HgMgTm<sub>4</sub>S<sub>8</sub> in F-43m, no. 216 was studied in DFT-LDA (remark: doubtful), where its density of states within about 0.4 eV of the Fermi energy equals 2.085 states/eV per atom and its degree of spin polarisation around E<sub>F</sub> equals -90.71 %.
Within DFT (PBEsol), Sc<sub>2</sub>BN<sub>3</sub> in P4/mmm, no. 123 is found to have a density of states within about 0.4 eV of the Fermi energy of 0.184 states/eV per atom.
TaBe<sub>12</sub> in I4/mmm, no. 139 was studied in DFT (PBE), where its density of states within about 0.4 eV of the Fermi energy equals 0.184 states/eV per atom.
Within RPBE, Cu3Se2Te in P3m1 is found to have a density of states within about 0.4 eV of the Fermi energy of 0.352 states/eV per atom.
Ni<sub>2</sub>H in R-3m, no. 166 (no spin) was studied in DFT-LDA (remark: doubtful), where its density of states within about 0.4 eV of the Fermi energy equals 0.974 states/eV per atom.
Within DFT-LDA, InAg<sub>5</sub>AsO<sub>6</sub> in P312, no. 149 (+1.5% biaxial strain in the (0001) plane) is found to have a density of states within about 0.4 eV of the Fermi energy of 0.133 states/eV per atom.
NiMn<sub>3</sub>N in P-4m2, no. 115 was studied in DFT (PBEsol), where its density of states within about 0.4 eV of the Fermi energy equals 0.929 states/eV per atom and its maximum local spin moment equals 2.486 μB.
Within DFT (PBE), WV<sub>7</sub>CN<sub>5</sub> in Amm2, no. 38 is found to have a density of states within about 0.4 eV of the Fermi energy of 0.573 states/eV per atom.
Within PBE+D3(BJ), Sb in Pm-3m (remark: doubtful) is found to have a density of states within about 0.4 eV of the Fermi energy of 0.493 states/eV per atom and a relative total energy (R-3m phase taken as zero) of 45.53 meV/atom.
ReMo3S8 in Imm2 was studied in DFT-LDA, where its density of states within about 0.4 eV of the Fermi energy equals 0.233 states/eV per atom.
Within DFT (PBEsol), GeSiCSn in P3m1, no. 156 (at 8 GPa) (remark: doubtful: the average over energy may be far from the value at the Fermi level itself, and can even change the other way) is found to have a density of states within about 0.4 eV of the Fermi energy of 0.202 states/eV per atom.
Within r²SCAN+rVV10, B<sub>6</sub>N<sub>5</sub>P in Cm, no. 8 (-0.8% biaxial strain in the (001) plane) is found to have a density of states within about 0.4 eV of the Fermi energy of 0.095 states/eV per atom.
Within PBE+D3(BJ), TaZr<sub>2</sub>HfSe<sub>8</sub> in C2/m, no. 12 (+2.4% shear strain between [001] and [010]) (remark: doubtful) is found to have a density of states within about 0.4 eV of the Fermi energy of 0.284 states/eV per atom.
Within DFT-LDA, Ga<sub>4</sub>K<sub>4</sub>SSe<sub>7</sub> in P3m1, no. 156 is found to have a density of states within about 0.4 eV of the Fermi energy of 0.909 states/eV per atom.
Within DFT (PBEsol), NbVSe<sub>4</sub> in P2<sub>1</sub>/c, no. 14 (spins alternating (001) planes) is found to have a density of states within about 0.4 eV of the Fermi energy of 0.727 states/eV per atom, a maximum local spin moment of 0.816 μB and an energy relative to the ferromagnetically initialized configuration of 53.01 meV per V atom.
Sn<sub>3</sub>Cu<sub>2</sub>Au in P-3m1, no. 164 was studied in LDA (VWN), where its density of states within about 0.4 eV of the Fermi energy equals 0.327 states/eV per atom.
Ta<sub>3</sub>SbSe<sub>10</sub> in Pmm2, no. 25 was studied in r2SCAN meta-GGA, where its density of states within about 0.4 eV of the Fermi energy equals 0.427 states/eV per atom.
GaSn11 in Cm was studied in DFT (PBEsol), where its density of states within about 0.4 eV of the Fermi energy equals 0.464 states/eV per atom.
Within rSCAN, Mo<sub>3</sub>Si<sub>5</sub>C<sub>8</sub> in P3m1, no. 156 (+1.5% biaxial strain in the (0001) plane) is found to have a density of states within about 0.4 eV of the Fermi energy of 0.392 states/eV per atom.
Sn4C9Si3 in P3m1 (at 8 GPa) was studied in rev-vdW-DF2, where its density of states within about 0.4 eV of the Fermi energy equals 0.167 states/eV per atom.
Within DFT-LDA, ZnCuAsCl in Cm, no. 8 (remark: doubtful) is found to have a density of states within about 0.4 eV of the Fermi energy of 0.234 states/eV per atom.
FeB-type HfSi was studied in SCAN, where its density of states within about 0.4 eV of the Fermi energy equals 0.248 states/eV per atom.
IrV<sub>2</sub>HfO<sub>8</sub> in C2/m, no. 12 was studied in RPBE, where its density of states within about 0.4 eV of the Fermi energy equals 0.420 states/eV per atom, its degree of spin polarisation around E<sub>F</sub> equals 56.52 % and its maximum local spin moment equals 0.618 μB.
Heusler Ni<sub>2</sub>MnSb in Fm-3m, no. 225 was studied in DFT (PBEsol), where its density of states within about 0.4 eV of the Fermi energy equals 0.545 states/eV per atom, its degree of spin polarisation around E<sub>F</sub> equals -10.25 % and its maximum local spin moment equals 3.374 μB.
Pd4GeSi in Pmmn (at 6 GPa) was studied in revTPSS, where its density of states within about 0.4 eV of the Fermi energy equals 0.429 states/eV per atom.
Within AM05, MnB<sub>2</sub> in P6/mmm, no. 191 (+0.75% biaxial strain in the (0001) plane) is found to have a density of states within about 0.4 eV of the Fermi energy of 0.276 states/eV per atom and a maximum local spin moment of 2.187 μB. In experiments on unstrained MnB2 (P6/mmm), the ordered moment is 2.6 μB (powder, for Mn, neutron diffraction).
Nb<sub>4</sub>Ti<sub>4</sub>Si<sub>5</sub>Ge<sub>3</sub> in Pm, no. 6 (+1.5% uniaxial strain along [100]) was studied in revTPSS, where its density of states within about 0.4 eV of the Fermi energy equals 0.537 states/eV per atom.
Within r2SCAN meta-GGA, TaTiW<sub>2</sub>O<sub>8</sub> in Cm, no. 8 (on the lattice of W2TiVO8) is found to have a density of states within about 0.4 eV of the Fermi energy of 0.169 states/eV per atom.
Within r2SCAN meta-GGA, W<sub>2</sub>SeTe<sub>3</sub> in P2<sub>1</sub>/m, no. 11 is found to have a density of states within about 0.4 eV of the Fermi energy of 0.219 states/eV per atom.
ZrCo6Ge3Si3 in P-6m2 (+2% biaxial strain in the (0001) plane) was studied in DFT-LDA (remark: doubtful: the average over energy may be far from the value at the Fermi level itself, and can even change the other way), where its density of states within about 0.4 eV of the Fermi energy equals 0.717 states/eV per atom.
Within DFT (PBE), GaB<sub>5</sub>N<sub>5</sub>P in P3m1, no. 156 (-1.2% biaxial strain in the (0001) plane) is found to have a density of states within about 0.4 eV of the Fermi energy of 0.048 states/eV per atom, a ΔE vs. the undeformed cell of 4.332 meV/atom and a ⟨σ<sub>∥</sub>⟩ (tension positive) of -7.324 GPa.
Within r2SCAN meta-GGA, Al<sub>5</sub>W in P6<sub>3</sub>22, no. 182 (-0.8% uniaxial strain along [0001]) is found to have a density of states within about 0.4 eV of the Fermi energy of 0.168 states/eV per atom, a ΔE vs. the undeformed cell of 0.803 meV/atom and a longitudinal stress in uniaxial tension (+) or compression (−) of -2.320 GPa.